{"formula": "NiCu5F8", "sg": "R-3m", "xc": "PBE+U", "cell volume per atom [Å³ per atom]": 13.0}
{"formula": "orthorhombic lanthanum dititanate", "sg": "Cmc21", "case": "-1% biaxial strain parallel to (010)", "xc": "HSEsol", "computed lowest direct bandgap [eV]": 4.482, "experiment": "unstrained La2Ti2O7 (P21): optical gap 4.0 eV"}
{"formula": "AlNiY2O6", "sg": "R-3", "xc": "DFT (PBEsol)", "formation energy [eV/atom]": -2.80}
{"formula": "ZrHfBaSrO6", "sg": "P4/mmm", "xc": "r2SCAN meta-GGA", "remark": "doubtful", "hole effective mass (harmonic mean over directions) [mₑ]": 1.261}
{"formula": "Au3Rb3Sb2", "sg": "R-3m", "case": "-2.25% strain along [0001], no Poisson relaxation", "xc": "DFT (PBE)", "mean nearest-neighbour (NN) spacing [Å]": 3.055, "minimum distance from Sb to its nearest neighbors [Å]": 2.677, "longest Sb bond length in the first coordination shell [Å]": 2.677}
{"formula": "CdAu2Pt2Ge", "sg": "P-6m2", "case": "pressure: 1.5 GPa", "xc": "DFT (PBE)", "cell volume per atom [Å³ per atom]": 17.2}
{"formula": "MgGeSi2N4", "sg": "I-4", "xc": "DFT (PBEsol)", "cell volume per atom [Å³ per atom]": 11.4}
{"formula": "CoMnSrAs2", "sg": "I-4m2", "xc": "DFT (PBEsol)", "lattice parameter a [Å]": 3.893, "length of lattice vector c [Å]": 11.80, "mass density [g/cm^3]": 6.524, "mean nearest-neighbour (NN) spacing [Å]": 2.503, "minimum distance from As to its nearest neighbors [Å]": 2.322, "longest As bond length in the first coordination shell [Å]": 2.322}
{"formula": "Zr5CN4", "sg": "R-3m", "case": "+0.8% biaxial strain parallel to (10-10)", "xc": "PET-OMat-S (machine-learned potential)", "elastic strain energy [meV/atom]": 2.128, "mean in-plane stress (negative in compression) [GPa]": 3.429}
{"formula": "CaPbSb4O12", "sg": "P-31m", "xc": "vdW-DF-cx", "computed band gap Eg [eV]": 2.47}
{"formula": "TlAuCl4", "sg": "C2/m", "xc": "rVV10", "remark": "doubtful", "mean density of states in a window of roughly ±0.2 eV centred on EF [states/eV per atom]": 0.248}
{"formula": "Al5Cu3Ag2", "sg": "C2/m", "xc": "PET-OMAD-S (machine-learned potential)", "cell volume per atom [Å³ per atom]": 14.9}
{"formula": "alpha-cristobalite silica", "xc": "MACE-MPA-0+D3(BJ) (machine-learned potential)", "cell volume per atom [Å³ per atom]": 14.0, "experiment": "volume 14.27 Å³/atom (diffraction)"}
{"formula": "HfTiSSe3", "sg": "P3m1", "case": "at 3 GPa", "xc": "DFT-LDA", "remark": "doubtful", "mean density of states in a window of roughly ±0.2 eV centred on EF [states/eV per atom]": 0.229}
{"formula": "AlCo2Ta", "sg": "P4/mmm", "xc": "BLYP", "mean density of states in a window of roughly ±0.2 eV centred on EF [states/eV per atom]": 0.736, "mean magnitude of the group velocity on the Fermi surface [10⁵ m/s]": 3.678}
{"formula": "Zr2SrBaO6", "sg": "P4/mmm", "case": "+0.75% biaxial strain parallel to (001)", "xc": "DFT (PBEsol)", "elastic strain energy [meV/atom]": 1.760, "mean in-plane stress (negative in compression) [GPa]": 2.687}